Calculated properties

Task: estimate the HSE result for CaVAsO6 (P312, No. 149).
Answer: formation energy from the elements -2.21 eV per atom

Task: estimate the DSH result for magnesium cadmium zinc telluride (Mg2CdZnTe4) (Cm, No. 8).
Answer: theoretical minimum direct energy gap 2.773 eV

Task: estimate the GGA-PBEsol result for lutetium scandium manganese carbide (LuScMn4C4) (F222, No. 22).
Answer: density of electronic states g(E) within roughly 0.2 eV on either side of the Fermi level 0.729 states/eV per atom

Task: estimate the HSE result for NiAs-type AlAs (P6_3/mmc, No. 194) (+2% (0001) biaxial strain).
Answer: volume 18.5 Å³ per atom
Experiment gives unstrained AlAs (F-43m) a volume of 22.67 Å³/atom (diffraction).

Q: What does r2SCAN+rVV10 give for copper gallium sulfide (CuGa2S4) (P-3m1, No. 164) (keeping the CrGa2S4 lattice)?
A: The density of electronic states g(E) within roughly 0.2 eV on either side of the Fermi level is 0.405 states/eV per atom.

Task: estimate the rVV10 result for C28H24N2O4S4 (P-1, No. 2) (remark: doubtful: the cell isn't fully relaxed).
Answer: volume 10.0 Å³ per atom
In the lab, C28H24N2O4S4 (P-1) shows a volume of 10.78 Å³/atom (296 K, diffraction).

Task: estimate the HSE result for the Nb-Co-Pt compound Nb6CoPt (Pm-3, No. 200).
Answer: density of electronic states g(E) within roughly 0.2 eV on either side of the Fermi level 0.461 states/eV per atom, spin polarization around the Fermi energy 4.43 % and largest single-site spin moment (m_max) 2.061 μ_B

Task: estimate the LDA result for TaIr5 (C2/m).
Answer: lowest Γ-point phonon frequency excluding acoustic modes (imaginary reported as negative) 122.9 cm⁻¹

Q: What does r2SCAN+rVV10 give for 2H-MoTe2 (P63/mmc) (+1.5% biaxial strain in the (11-20) plane, other dimensions held)?
A: The directionally averaged hole effective mass (harmonic mean) is 1.349 m₀, the strain energy per atom is 3.308 meV/atom and the direction-averaged in-plane stress σip (positive for tension) is 1.321 GPa.

Task: estimate the rMS-RPBEl result for osmium gallium oxide (OsGaO4) (P2_1/c, No. 14) (remark: doubtful: it includes the strain energy of another functional's geometry).
Answer: formation energy from the elements -1.02 eV per atom

Q: What does MACE-MPA-0 (machine-learned potential) give for calcium platinum oxide (CaPtO3) (P6_322, No. 182)?
A: The formation energy from the elements is -1.69 eV per atom.

Task: estimate the WC result for KReF6 (Fm-3m) (+2% uniaxial strain along [110]).
Answer: spin polarization around the Fermi energy 100 % and largest single-site spin moment (m_max) 1.373 μ_B